Q: What does DFT-PBEsol give for Pd4HfMg3 (space group P4/mmm, tetragonal) (remark: without LO-TO splitting)?
A: The ω_max(Γ) is 292 cm-1.

Task: estimate the DFT-HSE06 result for Al2GaN3 (space group Imm2, orthorhombic) (at 20 GPa).
Answer: calculated band-gap energy 4.6 eV
Experiment gives Al2GaN3 (alloy, P63mc) a band gap of 4.87 eV (film, optical transmittance and reflectance).

Q: What does DFT-HSE06 give for SnCdGe2O6 (space group R3, rhombohedral)?
A: The calculated band-gap energy is 2.5 eV.

Task: estimate the r2SCAN+SOC result for In2K3Br5 (space group I4/mmm, tetragonal).
Answer: conduction-band effective mass 0.36 m₀

Q: What does DFT-PBEsol give for Cd4Mg2Se3STe2 (space group P1, triclinic) (remark: doubtful)?
A: The mean electronic dielectric constant ε∞ is 6.751 and the directionally averaged long-wavelength refractive index is 2.598.

Task: estimate the r2SCAN+rVV10 result for Ru (space group Pm-3n, cubic).
Answer: volume 14 Å3/atom
In the lab, Ru (P63/mmc) shows a volume of 13.55 Å³/atom (diffraction).

Task: estimate the rev-vdW-DF2 result for ScGe2InSe5 (space group P3m1, trigonal).
Answer: volume 24 Å3/atom

Q: What does DFT-r2SCAN give for SrCaN4 (space group C2) (-1% uniaxial strain along [010])?
A: The volume is 14 Å3/atom.